Computed values

compound	space group	system	functional	remark	volume per atom [Å³ per atom]	experimental value
Sc3O4Br	P4/mmm, No. 123	-	rMS-RPBEl	-	15.2	-
CoRh7	Fm-3m, No. 225	-	PET-OMat-S (machine-learned potential)	not the ground state	13.7	-
YMgGa	P63mc, No. 186	under an applied pressure of 4 GPa	DFT (PBEsol)	-	20.7	YMgGa (P-62m) at ambient pressure: volume = 22.47 Å³/atom (293 K, diffraction)
Cu4ZnGe2	P4/mmm, No. 123	-	DFT (PBEsol)	-	13.7	-
full-Heusler Co2MnGa	-	-	MS-PBEl	-	11.4	-
In5N4P	R3m, No. 160	under an applied pressure of 5 GPa	r²SCAN+SOC	-	16.7	-
L12-ordered Pt3Cu	-	-	MEAM (force field)	-	14.4	-
NiF3	Pm-3m, No. 221	-	SevenNet-l3i5 (machine-learned potential)	-	14.0	-
ordered CuGaTe1.5S0.5	C2, No. 5	-	MN15	-	25.0	-
Ba6Bi3IBr2	C2/m, No. 12	-	r2SCAN meta-GGA	-	45.0	-
wurtzite BeS	-	-	DFT (PBEsol)	-	14.2	-
KLi2SbSe4	I-42m, No. 121	-	r²SCAN+D3(BJ)	-	26.6	-
Sm2Rh6BC	Fm-3m, No. 225	-	PBEsol+U	-	14.6	-
Ba5CaGa2O2	I4/mmm	-	AM05	-	29.4	-
CaCu3B2	P6/mmm	-	DFT (PBEsol)	-	11.7	-
CsCu3S2	P-3m1, No. 164	-	vdW-DF3-opt2	-	25.8	-